compound, space group, case, measured, theory, remark, result
NaCl-type NaH, -, -1.2% uniaxial strain parallel to [001], unstrained NaH (Fm-3m): volume 14.53 Å³/atom (diffraction), GGA-PBEsol, -, volume per atom 13.7 Å³/atom
HfZrWC, P-6m2, -, -, RPBE, -, density of states within about 0.2 eV of the Fermi energy 0.897 states/eV per atom
Fe2Cu9Bi2Sb, Amm2, -, -, GGA-PBE, -, volume per atom 15.6 Å³/atom
SrPd2As2, I4/mmm, at 2 GPa, -, GGA-PBE, without LO-TO splitting, highest-frequency Γ mode without LO–TO splitting 210 cm⁻¹
Fe2Co2PtNi, P4mm, (001)-plane biaxial strain: -1.2%, -, GGA-PBE, -, a 2.835 Å; unit cell dimension c 9.008 Å; mass density 11.09 g/cc; mean nearest-neighbour distance 2.454 Å; minimum distance from Fe to its nearest neighbors 2.403 Å; largest Fe–ligand distance in the first coordination shell 2.476 Å
AgPbF6, P-1, -, -, GGA-PBEsol, -, volume per atom 16.4 Å³/atom
Ba2SrSeO6, R-3, on the lattice of Ba2SrTeO6, -, r²SCAN, -, electron band mass 0.49 m₀
KLaTiO4, P4/nmm, "+1.6% biaxial strain in the (001) plane, other dimensions held", -, GGA-PBEsol, -, E(ε) − E(0) 4.817 meV/atom; mean biaxial stress (tension positive) 3.615 GPa
LiVH4, I4_1md, -, -, r²SCAN, not the ground state, total magnetic moment per atom 0.33 μB/atom
BaGeO3, Amm2, on the lattice of BaSiO3, -, GW (G0W0 from PBEsol), -, theoretical VBM–CBM gap 4.08 eV
W2MoO9, Cmmm, (001)-plane biaxial strain: +2%, -, MACE-MPA-0 (machine-learned potential), -, E(ε) − E(0) 15.36 meV/atom; mean biaxial stress (tension positive) 7.574 GPa
Cd4S3Te, P3m1, -, -, r²SCAN, -, volume per atom 27.7 Å³/atom
rhombohedral BiFeO3, -, at a pressure of 7.5 GPa, -, GGA-PBEsol, -, dilatation ΔV/V -5.750 %
NiTl2O4, Pnma, -, -, PBE+U, -, total magnetic moment per atom 0.00 μB/atom
La2MnFeSi2, P-4m2, -, -, SevenNet-l3i5 (machine-learned potential), -, C44 17.90 GPa
GeInSbTe4, -, freestanding sheet, -, GGA-PBEsol, doubtful, ionization potential 5.19 eV